DFT results

DFT (r2SCAN) predicts that AuCd₂InS₄ (I-42m) has a harmonic average of the effective mass of holes over crystal directions of 0.249 m₀.
EV93 predicts that Zn₃PbTe₄ (P-43m) (remark: doubtful: the gap is so narrow that the bands may be inverted) has a harmonic average of the effective mass of holes over crystal directions of 0.553 m₀.
DFT-PBEsol predicts that LaSn₂TaO₆ (R-3) has a harmonic average of the effective mass of holes over crystal directions of 0.666 m₀.
DFT-PBEsol predicts that LiLuNiPb (F-43m) (biaxially strained by +1.5% in the (001) plane) (remark: doubtful: the gap is so narrow that the bands may be inverted) has a harmonic average of the effective mass of holes over crystal directions of 0.232 m₀.
DFT (r2SCAN) predicts that InGa₄Al₂As₇ (R3m) (at the lattice parameters of InGa₄Al₂P₇) has a harmonic average of the effective mass of holes over crystal directions of 0.287 m₀.
Experiment gives unstrained SnSe (Pnma) a hole mass of 0.35 m_e (photoemission). rev-vdW-DF2 predicts that β-SnSe (uniaxially strained by +1% along [001]) (remark: doubtful: the gap is so narrow that the bands may be inverted) has a harmonic average of the effective mass of holes over crystal directions of 0.077 m₀.
mTASK predicts that BaSr₃SeTe₃ (Amm2) (biaxially strained by +2% in the (010) plane) has a harmonic average of the effective mass of holes over crystal directions of 0.567 m₀.
DFT (r2SCAN) gives Ag2ZnSiSe2Te2 (C2) (remark: doubtful) a harmonic average of the effective mass of holes over crystal directions of 0.276 m₀.
DFT (r2SCAN) gives LaWN₃ (C2/m) a harmonic average of the effective mass of holes over crystal directions of 0.695 m₀.
r²SCAN+rVV10 predicts that Lu₂Cu₂SrPbTe₆ (Amm2) has a harmonic average of the effective mass of holes over crystal directions of 0.664 m₀.
MVS gives GaNCl (C2/m) a harmonic average of the effective mass of holes over crystal directions of 1.187 m₀.
DFT-PBEsol gives Mg₃Zn₅S₆Te₂ (P3m1) a harmonic average of the effective mass of holes over crystal directions of 0.300 m₀, a polycrystalline shear modulus in the Voigt-Reuss-Hill approximation of 23.02 GPa, a VRH-averaged elastic modulus E of 61.29 GPa, an elastic tensor component C11 of 95.76 GPa and an elastic tensor component C12 of 46.83 GPa.